| formula | symmetry | case | theory | result | measured |
|---|---|---|---|---|---|
| ordered NiGe$_{0.5}$Si$_{0.5}$ | Pmn2$_1$ | +3% biaxial (001) strain at constant perpendicular cell length | PET-MAD-S 1.6 (machine-learned potential) | energy relative to the unstrained structure 23.00 meV/atom; direction-averaged in-plane stress σ$_{ip}$ (positive for tension) 9.119 GPa | - |
| Rh | Fm-3m | - | PW91 | C$_{44}$ 179.5 GPa; Poisson's ratio from the Hill-averaged bulk and shear moduli 0.256; longitudinal sound velocity v$_l$ (polycrystalline) 6.129 km s⁻¹; speed of sound (shear waves, polycrystal) 3.510 km s⁻¹; Debye temperature derived from elastic moduli 480.4 K | C44 184 GPa (single crystal), Poisson's ratio 0.258, longitudinal speed of sound 6194 m/s (fcc), transverse speed of sound 3470 m/s, Debye temperature 480 K (fcc) |
| ordered Mo$_{0.5}$W$_{0.5}$Se$_2$ | P$\bar{3}$m1 | +2.4% [11$\bar{2}$0] uniaxial strain | MACE-MPA-0+D3(BJ) (machine-learned potential) | cell volume per atom 20.8 Å³/atom | - |
| NaH$_4$N$_3$C$_3$O$_4$ | P$\bar{1}$ | -1% [001] uniaxial strain | PBE+D3(BJ) | lattice constant a 3.597 Å; cell parameter along the b axis 9.169 Å; unit-cell parameter c 9.075 Å; volumetric mass density 1.901 g cm⁻³; avg. NN distance r$_{NN}$ 1.224 Å; d$_{min}$(O–first shell) 0.987 Å | NaH4N3C3O4 (P-1): a = 3.597, b = 9.126, c = 9.234 Å (on the paper's own axes) |